Calculated properties

[DFT-PBEsol] CsNaS [#166]: formation energy from the elements = -1.01 eV/atom
[DFT-PBEsol] chalcopyrite beryllium silicon nitride: cell volume per atom = 8.3 Å³/atom [observed: BeSiN2 (Pna21): volume 8.36 Å³/atom (diffraction)]
[DFT-HSE06] Zn3Al [R-3m], on the lattice of Au3Al (remark: doubtful): N(E) within ~0.2 eV of EF = 0.248 states/eV per atom, mean Fermi velocity ⟨vF⟩ = 11.35 10⁵ m/s
[RPA@r2SCAN] ScPtRhZn [#119]: formation energy from the elements = -0.92 eV/atom
[WC] KBaBiI6 [#149]: computed bandgap energy = 2.66 eV
[AM05] NiGa2Se4 [#111]: cell volume per atom = 22.7 Å³/atom
[DFT-r2SCAN] Tl2MnCl5Br [I4mm], on the lattice of Cs2MnCl5Br: net magnetization = 0.33 μ_B/atom
[DFT-PBEsol] Sc2InAuO6 [#2]: polycrystalline shear wave velocity = 3.146 km s⁻¹, elastic-constant Debye temperature TD = 462.8 K
[HSE06+D3(BJ)] Bi2As3P3S12 [#6] (remark: doubtful: it includes the strain energy of another functional's geometry): ΔH_mix relative to BiAs3S6 (P21/m) and BiP3S6 (P21/m) = -0.224 meV per atom
[DFT-r2SCAN] V2CN [#187]: cell volume per atom = 10.2 Å³/atom
[DFT-r2SCAN] AuInSb2 [#99]: mass per unit volume = 9.490 g/cc, mean nearest-neighbour distance = 3.081 Å, cell length a = 3.494 Å, c = 7.961 Å, average distance from the Sb site to its first coordination shell = 3.333 Å
[DFT (LDA)] Ti3Ir2Pt [P4/mmm], +1.2% biaxial strain in the (001) plane: N(E) within ~0.2 eV of EF = 1.057 states/eV per atom, mean in-plane stress (negative in compression) = 3.611 GPa